DFT results

Task: estimate the r2SCAN meta-GGA result for Au5Cu (space group P-62m, no. 189).
Answer: V/N 16.7 A^3/atom

Task: estimate the MACE-MPA-0+D3(BJ) (machine-learned potential) result for BaAl2PbO6 (space group R-3, no. 148).
Answer: V/N 15.1 A^3/atom

Task: estimate the CHGNet 0.3.0 (machine-learned potential) result for HfZr2O (space group C2, no. 5) (at p = 6 GPa).
Answer: V/N 17.1 A^3/atom

Task: estimate the PET-OMat-S (machine-learned potential) result for Hf3Mn5Zn2 (space group Amm2, no. 38).
Answer: V/N 14.8 A^3/atom

Q: What does DFT (PBEsol) give for RbKZrCl6 (space group I-4, no. 82)?
A: The V/N is 28.6 A^3/atom.

Q: What does MACE-MPA-0 (machine-learned potential) give for TiSn3S8 (space group R-3m, no. 166) (biaxially strained by -2% in the (11-20) plane)?
A: The V/N is 22.3 A^3/atom.

Task: estimate the SOGGA result for VTiTaO6 (space group P42nm, no. 102).
Answer: V/N 10.6 A^3/atom

Task: estimate the MACE-MPA-0 (machine-learned potential) result for PtRuF6 (space group P312, no. 149).
Answer: V/N 13.4 A^3/atom

Q: What does PET-MAD-S 1.6 (machine-learned potential) give for CsCl-type indium(III) phosphide?
A: The V/N is 19.8 A^3/atom.
Experimentally, InP (F-43m) has a volume of 25.03 Å³/atom (diffraction).

Task: estimate the PET-MAD-S 1.6 (machine-learned potential) result for B6NP5 (space group Pmm2, no. 25) (biaxially strained by -1.5% in the (001) plane).
Answer: V/N 10.5 A^3/atom

Q: What does DFT (PBEsol) give for Hf2V2CN3 (space group Cmmm, no. 65)?
A: The V/N is 10.3 A^3/atom.

Q: What does HSE12s give for Mg2NiCd (space group Fm-3m, no. 225)?
A: The V/N is 17.2 A^3/atom.

Task: estimate the DFT (PBEsol) result for CsInSe2 (space group C2/c, no. 15).
Answer: V/N 36.6 A^3/atom

Task: estimate the HSE06 hybrid DFT result for CsNbO3 (space group R3m).
Answer: V/N 15.4 A^3/atom
Measurements on CsNbO3 (P21/c) find a volume of 18.67 Å³/atom (diffraction).

Q: What does DFT (PBEsol) give for Co2Nb3Ge4 (space group C2/m, no. 12)?
A: The V/N is 14.8 A^3/atom.

Task: estimate the DFT (PBEsol) result for V2OF5 (space group C2).
Answer: V/N 12.9 A^3/atom

Q: What does HSE06 hybrid DFT give for CeSn (space group I41/amd) (remark: doubtful: the run may have ended in a false, metastable or unconverged electronic or spin state)?
A: The V/N is 28.9 A^3/atom.

Q: What does PET-OMAD-S (machine-learned potential) give for Ba3In2Ge4 (space group C2/m)?
A: The V/N is 28.3 A^3/atom.

Q: What does r²SCAN+rVV10 give for InAl3STe5 (space group Cm, no. 8) (at p = 3 GPa)?
A: The V/N is 27.3 A^3/atom.

Task: estimate the PET-OMAD-S (machine-learned potential) result for Mo6Al7 (space group R-3m, no. 166) (under uniaxial strain of -2% in the [0001] direction).
Answer: V/N 14.4 A^3/atom

Task: estimate the SOGGA result for ScP (scandium phosphide) (space group P63/mmc, no. 194) (starting from the wurtzite structure).
Answer: V/N 22.2 A^3/atom
In the lab, ScP (Fm-3m) shows a volume of 18.74 Å³/atom (diffraction).

Task: estimate the HSE06 hybrid DFT result for HfTaZr2Ge2 (space group P4mm, no. 99).
Answer: V/N 18.8 A^3/atom

Task: estimate the r²SCAN+D3(BJ) result for AgAl4 (space group R-3m, no. 166).
Answer: V/N 15.9 A^3/atom

Task: estimate the DFT-LDA result for AgNiSn (space group F-43m).
Answer: V/N 17.3 A^3/atom

Q: What does r2SCAN meta-GGA give for Sr4ZnCdO6 (space group C2/m, no. 12) (at p = 6 GPa)?
A: The V/N is 14.8 A^3/atom.

Task: estimate the HSE03 result for FeCo9Ni2 (space group P3m1, no. 156).
Answer: V/N 11.9 A^3/atom

Q: What does r2SCAN meta-GGA give for Hf3NbC2Si2 (space group P-3m1, no. 164) (P-3m1 site ordering, fraction of unlike pairs = 0%)?
A: The V/N is 15.0 A^3/atom.

Task: estimate the r2SCAN meta-GGA result for LaScWO6 (space group P312, no. 149).
Answer: V/N 13.9 A^3/atom

Q: What does MACE-MPA-0 (machine-learned potential) give for KLaHf2O6 (space group Fm-3m, no. 225)?
A: The V/N is 14.0 A^3/atom.

Q: What does MACE-MPA-0 (machine-learned potential) give for TaNi6Sb (space group P4/mmm, no. 123)?
A: The V/N is 12.7 A^3/atom.

Task: estimate the optB86b-vdW result for CsInCl3 (space group Pm-3m, no. 221).
Answer: V/N 31.4 A^3/atom

Task: estimate the r2SCAN meta-GGA result for Rb2PdH6 (space group Fm-3m, no. 225) (biaxially strained by +0.5% in the (001) plane).
Answer: V/N 17.3 A^3/atom